DFT results

1. YbAgO2 [R-3m], neutral H interstitial, 28-atom cell: r²SCAN+D3(BJ) mean density of states in a window of roughly ±0.4 eV centred on EF 2.331 states/eV per atom
2. orthorhombic Mo5RuPtAl [Pmm2]: v2-sregTM mean density of states in a window of roughly ±0.4 eV centred on EF 0.618 states/eV per atom
3. (110)-oriented tetragonal Ta5Mo surface [P4/mmm], slab thickness = 9.2 Å: DFT (r2SCAN) mean density of states in a window of roughly ±0.2 eV centred on EF 1.054 states/eV per atom
4. monoclinic ordered Zr0.75Ti0.25Te2 [C2/m], neutral tellurium vacancy (site 4 of 4), supercell of 24 atoms: HSE06+D3(BJ) mean density of states in a window of roughly ±0.4 eV centred on EF 0.353 states/eV per atom
5. rhombohedral CoGaB2O6 [R-3], tin replacing gallium, sublattice concentration 1/4: hybrid DFT (HSE06) (remark: doubtful: it includes the strain energy of another functional's geometry) substitution energy E_sub 0.6 eV
6. (100)-oriented tetragonal Y4Al2O surface [I4/mmm], slab thickness = 4.5 Å: DFT (PBEsol) workfunction 2.9 eV
7. Cd4MnS4Se [I-4], (100) surface, 4.6 Å film: MACE-MPA-0 (machine-learned potential) E_surf 0.5 J/m^2
8. monoclinic Sn3Si2C [Cm]: DFT (r2SCAN) atomic volume 22 A^3/atom
9. hexagonal Ti2GaN [P63/mmc], cobalt replacing gallium, sublattice concentration 1/8: hybrid DFT (HSE06) mean density of states in a window of roughly ±0.4 eV centred on EF 0.296 states/eV per atom
10. hexagonal MgFe6P4 [P-6m2], zinc replacing iron (11-fold site), doped with 16.7% zinc: PBEsol+DMFT maximum dynamically screened moment of a d shell in the paramagnetic state 0.553 Bohr magnetons, instantaneous d-shell moment (maximum over sites) 1.776 Bohr magnetons
11. (11-20)-oriented hexagonal Hf4SbAsP2 surface [P-6m2], slab thickness = 9.3 Å: v2-sregTM mean density of states in a window of roughly ±0.2 eV centred on EF 0.425 states/eV per atom
12. (010)-oriented triclinic Au3GeSb surface [P-1], slab thickness = 12.4 Å: DFT (r2SCAN) calculated band gap 0.0 eV
13. LaSc3N2O3 [Cm]: MACE-MPA-0+D3(BJ) (machine-learned potential) formation enthalpy -2.7 eV per atom
14. tetragonal CoNi5S8 [I-4m2], neutral native sulfur interstitial, 28-atom cell, μi = μi(pure element): hybrid DFT (HSE06) (remark: doubtful: it includes the strain energy of another functional's geometry) E_form 3.1 eV
15. trigonal In2Al2N3P [P3m1]: TM calculated band gap 0.0 eV
16. monoclinic Pd2Au5Ag2 [C2/m]: DFT (r2SCAN) mean density of states in a window of roughly ±0.4 eV centred on EF 0.299 states/eV per atom
17. orthorhombic La2Te5 [Cmcm], neutral native lanthanum interstitial, La-rich environment, 28 atoms per supercell: HSE06+D3(BJ) (remark: doubtful: it includes the strain energy of another functional's geometry) E_form 0.8 eV
18. clinopyroxene MgGeO3 [C2/c], gold replacing magnesium (site 1 of 2), sublattice concentration 1/8: DFT (LDA) calculated largest gap near EF 1.158 eV, calculated HOMO-LUMO gap 0.180 eV; vs lab value: undoped MgGeO3 (Pbca): optical gap = 5.68 eV (polycrystal, 295 K, diffuse reflectance)
19. monoclinic Tl2Fe3S4 [C2/m], neutral iron vacancy (site 1 of 2), supercell of 36 atoms: DFT (PBEsol) (remark: doubtful) mean density of states in a window of roughly ±0.4 eV centred on EF 0.638 states/eV per atom, degree of spin polarisation around EF -2.86 %, net spin magnetic moment per cell 3.593 Bohr magnetons, max. atomic spin moment ms 1.683 Bohr magnetons
20. (101)-oriented tetragonal Ca4SnP surface [P4/mmm], slab thickness = 8.2 Å: DFT (PBEsol) E_surf 0.5 J/m^2
21. YCu2Zn3 [P6/mmm], Ti substituting for Y, 1 in 6: hybrid DFT (HSE06) substitution energy E_sub 2.0 eV
22. triclinic La6Sb2AsTe3 [P-1], yttrium replacing lanthanum (next to 2 As, 1 Sb and 3 Te), sublattice concentration 1/18: DFT (PBEsol) substitution energy E_sub 0.4 eV
23. (10-10)-oriented hexagonal NiPo surface [P63/mmc], slab thickness = 3.6 Å: HSE12s calculated band gap 0.0 eV
24. FeCo6P4 [P-6m2], Pt substituting for Co (4-fold site), 1 in 18: DFT (PBEsol) (remark: not the ground state) mean density of states in a window of roughly ±0.4 eV centred on EF 0.791 states/eV per atom, degree of spin polarisation around EF -34.53 %, net spin magnetic moment per cell 6.391 Bohr magnetons, max. atomic spin moment ms 2.530 Bohr magnetons